First-principles data

According to r2SCAN, LaCuO3(1 0 0) (space group P21/c, No. 14) (t_film = 12.8 Å) has an ionization potential of 4.5 eV.

According to SevenNet-0 (machine-learned potential), Mg4Rh3Cu(1 0 0) (space group I4/mmm, No. 139) (t_film = 6.6 Å) has a surface energy of 1.3 J/m².

At the r2SCAN level, a neutral Hf-on-Pd antisite (12-fold site) in Hf3Pd4 (space group R-3) (28-atom cell, Hf-rich) shows a formation energy of 1.3 eV.

At the r2SCAN level, Mg substituting for Zn in TaNi9Zn2 (space group P4/mmm) (1 in 8) (remark: doubtful: it includes the strain energy of another functional's geometry) shows a substitution energy of 0.2 eV.

According to HSE03, Nb2CuSi2(1 0 0) (space group Immm, No. 71) (t_film = 12.8 Å) has a density of states within about 0.2 eV of the Fermi level of 0.351 states/eV per atom.

According to HSE06, GaTaO4 (gallium tantalate) (space group Pbcn, No. 60) has a calculated widest gap near the Fermi level of 4.673 eV and a calculated gap between filled and empty levels of 4.673 eV. Experimentally, GaTaO4 (P2/c) has a band gap of 4.61 eV (powder, diffuse reflectance).

At the PBEsol level, Ba3Ni2O6 (space group I4/mmm, No. 139) (remark: without LO-TO splitting) shows a highest zone-center phonon frequency of 499 cm⁻¹.

According to PBEsol, InAl2As2Sb (space group I-4m2, No. 119) has a mean electron effective mass of 0.07 electron masses.